{"compound": "monoclinic LiAlS4", "space_group": "P21/c", "system": "compare: mixture", "method": "RPBE", "V_RPBE [Å3/atom]": 17.86, "ΔEf (RPBE) [eV atom⁻¹]": -0.638}
{"compound": "tetragonal RaHfSeS2", "space_group": "I4/mcm", "method": "r2SCAN+rVV10", "ε(0)": 49.6}
{"compound": "K2LiBP2", "space_group": "P21/c", "method": "r2SCAN+rVV10", "pressure coefficient of the mean refractive index [10⁻³ per GPa]": 33.17, "largest stress-optical coefficient [per TPa]": 36.07, "largest longitudinal-mode acousto-optic figure of merit [10⁻¹⁵ s³/kg]": 48.65, "highest value of the Brillouin figure n⁷p²/(ρv) [10⁻⁹ m² s/kg]": 1906}
{"compound": "BaCeCl3F3", "space_group": "P-6", "method": "DD-r2SCANH with spin-orbit coupling", "difference between the lowest direct and fundamental band gaps (E_dir − Eg) in DD-r2SCANH [eV]": 0.03}
{"compound": "calcite-type ZnCO3", "method": "r²SCAN", "magnetic moment per atom [μB per atom]": 0.00}
{"compound": "Na5HfAs3", "space_group": "P21/c", "method": "HSE06", "computed minimum direct band gap [eV]": 1.61}
{"compound": "monoclinic NaWO3(OH)·H2O", "space_group": "P21", "method": "HSE06", "computed minimum direct band gap [eV]": 3.53}
{"compound": "trigonal LiMgGa", "space_group": "P3m1", "method": "r²SCAN", "formation energy per atom [eV atom⁻¹]": -0.20}
{"compound": "InSe", "space_group": "R3m", "method": "HSE06+D3", "formation energy per atom [eV atom⁻¹]": -0.60, "measured": "formation enthalpy -118 kJ/mol, or -0.611 eV per atom (at 298 K)"}
{"compound": "tetragonal LiNiO2", "space_group": "I41/amd", "method": "r2SCAN+U", "density [g/cm^3]": 4.92, "formation energy with respect to competing phases [meV per atom]": 30, "electronic DOS g(EF) [per eV per atom]": 0.15, "measured": "LiNiO2 (layered, R-3m): density 4.8 g/cm³ (theoretical (crystallographic) density)"}
{"compound": "monoclinic Ge3Se2Br2", "space_group": "P21", "method": "r2SCAN+rVV10", "computed bandgap [eV]": 1.21}
{"compound": "trigonal Li3H2", "space_group": "P-3m1", "method": "r2SCAN+rVV10", "photon-energy span of the optically clear window above the lowest-lying plasmon mode [eV]": 0.55, "width of the photon-energy interval showing hyperbolic behaviour [eV]": 0.99, "chroma": 45, "L*": 47, "a*": 44, "b* value": 10}
{"compound": "hexagonal PrBr", "space_group": "P63/mmc", "method": "PBEsol, fully quasi-harmonic", "mean linear thermal expansion coefficient at 300 K (full QHA, PBEsol) [ppm/K]": 26.9}
{"compound": "hexagonal TiRuB", "space_group": "P-62m", "method": "r²SCAN", "magnetic moment per atom [μB per atom]": 0.00}
{"compound": "orthorhombic CuGe2N3", "space_group": "Cmc21", "method": "HSE06", "computed bandgap [eV]": 1.64}
{"compound": "TiNbB2", "space_group": "Amm2", "method": "phonons alone in r2SCAN, at 300 K", "electron mean free path λ at 300 K (r2SCAN) [nm]": 8.8}
{"compound": "Hg3Ge2O5", "space_group": "C2", "method": "r²SCAN", "formation energy per atom [eV atom⁻¹]": -1.14}
{"compound": "tetragonal LuCuBC", "space_group": "P4/nmm", "method": "a learned potential, Reuss's bound at 300 K, on a structure that the potential relaxed and DFT didn't", "Reuss bulk modulus at 300 K from a machine-learning interatomic potential [GPa]": 143.7}
{"compound": "orthorhombic Li4MgWN4", "space_group": "Pmmn", "method": "r²SCAN", "density [g/cm^3]": 4.38, "formation energy with respect to competing phases [meV per atom]": 22, "E_coh [eV atom⁻¹]": 4.45}
{"compound": "trigonal Na11Hg2Cd2", "space_group": "P-3m1", "method": "r²SCAN", "density [g/cm^3]": 3.47, "formation energy with respect to competing phases [meV per atom]": 26, "E_coh [eV atom⁻¹]": 1.08, "electronic DOS g(EF) [per eV per atom]": 0.43}
{"compound": "cubic HfIr3B", "space_group": "Pm-3m", "method": "r²SCAN", "density [g/cm^3]": 17.97, "formation energy with respect to competing phases [meV per atom]": 209, "E_coh [eV atom⁻¹]": 7.42, "electronic DOS g(EF) [per eV per atom]": 0.07}
{"compound": "LaSbO2I2", "space_group": "Cm", "method": "HSE06", "computed minimum direct band gap [eV]": 3.63}
{"compound": "Y4SiSb2Br", "space_group": "I4/mmm", "method": "isotropic Eliashberg theory in PBEsol", "superconducting transition temperature from isotropic Eliashberg theory [K]": 0.0}
{"compound": "rhombohedral ZnTe", "space_group": "R3m", "method": "r²SCAN", "magnetic moment per atom [μB per atom]": 0.00}
{"compound": "tetragonal HoPd2Ge2", "space_group": "I4/mmm", "method": "PBEsol", "mean linear thermal expansion coefficient at 300 K (full QHA, PBEsol) [ppm/K]": 13.9, "degree of compensation of positive thermal expansion by NTE modes at T = 300 K, calculated with PBEsol [%]": 0.0}
{"compound": "Zr2TiBeN", "space_group": "Cmcm", "method": "r2SCAN+rVV10, from the optical spectrum", "intraband plasma frequency [eV]": 3.20}
{"compound": "cubic LaPtAs", "space_group": "F-43m", "method": "r2SCAN+D4", "formation energy per atom [eV atom⁻¹]": -0.95}
{"compound": "MgNb2O4", "space_group": "Imm2", "system": "temperature: 300", "method": "Boltzmann equation in PET-MAD, on a structure that the potential relaxed and DFT didn't", "Tr(κL)/3 at 300 K (BTE, ML interatomic potential) [W/mK]": 22.97, "maximum directional lattice thermal conductivity κ_lat at T = 300 K (BTE with MLIP force constants) [W/mK]": 33.86, "LTC in the most thermally resistive direction at 300 K from the phonon Boltzmann equation with MLIP force constants [W/mK]": 6.98, "ratio of maximum to minimum directional lattice thermal conductivity at 300 K from the Boltzmann transport equation with a machine learning interatomic potential": 4.85, "isotropic average of κl at 300 K in the absence of isotopic disorder (MLFF-based Boltzmann transport calculation) [W/mK]": 23.35, "mode-averaged relative phonon linewidth ⟨Γ/ω⟩ (MLFF + BTE, 300 K) [%]": 0.7}
{"compound": "tetragonal Mn2AgAu", "space_group": "I4/mmm", "method": "r2SCAN, from the Fermi surface", "⟨ħω_p⟩ [eV]": 5.23}
{"compound": "monoclinic KNO", "space_group": "C2/c", "method": "r²SCAN", "cell volume per atom [Å3/atom]": 15.8}
{"compound": "monoclinic KInO", "space_group": "C2/m", "method": "r2SCAN+rVV10", "formation energy per atom [eV atom⁻¹]": -1.29}
{"compound": "tetragonal SrIr2GeSi", "space_group": "I4mm", "method": "r²SCAN", "room-temperature resistivity [micro-ohm cm]": 16.8}